| Crystal | Space group | Case | Method | Volume [Å³/atom] | measured |
|---|---|---|---|---|---|
| CS14 | R-3m, No. 166 | - | rVV10 | 25.4 | volume 25.30 Å³/atom (diffraction) |
| LaAuSbBi | Pmm2, No. 25 | - | DFT (r2SCAN) | 27.3 | - |
| KAgPtF6 | P312, No. 149 | - | DFT-PBEsol | 17.6 | - |
| ordered PbSe0.5Te0.5 | Cm, No. 8 | - | rev-vdW-DF2 | 31.6 | - |
| Nb2SSeTe2 | P3m1 | P3m1 order with 20% unlike pairs | r2SCAN+rVV10 | 24.2 | - |
| Sr4AuIn3 | Pmm2, No. 25 | - | HSE12 | 34.6 | - |
| SrCaCo2In8 | Pmm2 | - | PET-OMat-S (machine-learned potential) | 23.5 | - |
| Rb2SI4 | I4/mmm, No. 139 | - | MACE-MPA-0+D3(BJ) (machine-learned potential) | 46.3 | - |